Calculated properties

formula  space group  case  expt.  theory  cell volume per atom [Å³/atom]
monoclinic RuNiSi2  P2_1  (001) in-plane biaxial strain of +1%  -  MACE-MPA-0 (machine-learned potential)  12.3
tetragonal PdPb2  I4/mcm  (001) in-plane biaxial strain of -0.5%  unstrained PdPb2 (I4/mcm): volume 22.95 Å³/atom (diffraction)  PET-OMat-S (machine-learned potential)  24.4
monoclinic Pd3PtGe2Si2  Pm  uniaxial [100] strain of -0.5%  -  PBEsol  15.3
ReO3-type WO3  -  (001) in-plane biaxial strain of -2%  unstrained WO3 (P21/c): volume 13.22 Å³/atom (diffraction)  PBE  13.6
tetragonal NbAsO5  P4/nmm  uniaxial [110] strain of -1%  -  PBE  13.5
monoclinic GaB5N3Sb3  C2  -  -  PET-MAD-S 1.6+D3(BJ) (machine-learned potential)  18.2
orthorhombic SiSn  Pmma  -  -  optB88-vdW  28.0
Rb2PtGe2  P-3m1  -  -  PBE  43.7
tetragonal HfZrGe2O8  I-4  uniaxial [110] strain of -0.5%  -  PET-MAD-S 1.6 (machine-learned potential)  10.4
Au2CuSn3  R-3c  at 1.5 GPa  -  PET-MAD-S 1.6 (machine-learned potential)  21.2
trigonal Zn2STe  P3m1  P3m1 ordered phase, 38% dissimilar pairs  -  PET-MAD-S 1.6 (machine-learned potential)  23.9
hexagonal Ta2Nb2TiMoN6  P-6  -  -  PBEsol  10.9